Computed values

PbGeSeS3 (#1), at the lattice parameters of SnGeSeS3
functional: DFT (PBE)
remark: doubtful
mean electron mass: 0.29 m_e

ScTe (P63/mmc), +1% uniaxial strain along [0001]
functional: PET-MAD-S 1.6 (machine-learned potential)
volume: 25.5 Å³/atom
experiment: unstrained ScTe (P63/mmc): volume 24.71 Å³/atom (293 K, diffraction)